Computed values

DFT (r2SCAN) run on BaAg2Se2 in I41/amd finished: ΔHf = -1.02 eV per atom
DFT (r2SCAN) run on trigonal TiFe2Ni4Zn2Al3 in P-3m1 finished: theoretical band gap = 0.00 eV
r2SCAN+rVV10 run on beta-Sn in I41/amd, no spin finished: ΔHf = 0.07 eV per atom [observed: Sn (gray, Fd-3m): formation enthalpy -0.5 kcal/mol (298 K)]
DFT (r2SCAN) run on rhombohedral Al6C3N2 in R-3m finished: V/N = 10.8 A^3/atom [observed: volume 11.08 Å³/atom (diffraction)]